First-principles data

* ScGaAlN3 (I4mm): DFT (PBE) incompressibility 206 GPa
* tetragonal CuMnSb (I-4m2, #119), +2% biaxial strain in the (100) plane, other dimensions held: DFT (PBE) maximum local spin moment 3.987 Bohr magnetons, strain energy 7.935 meV per atom, mean in-plane stress σ_∥ (positive = tensile) 3.225 GPa; vs lab value: unstrained CuMnSb (F-43m): ordered moment = 3.4 μB (for Mn, 10 K, time-of-flight neutron powder diffraction refinement)
* monoclinic ZrGeSi4N8 (Pm, #6): DFT (PBEsol) static k value 10
* cubic Lu2CdS4 (Fd-3m, #227): CHGNet 0.3.0 (machine-learned potential) volume 25 A^3/atom; vs lab value: volume = 23.41 Å³/atom (diffraction)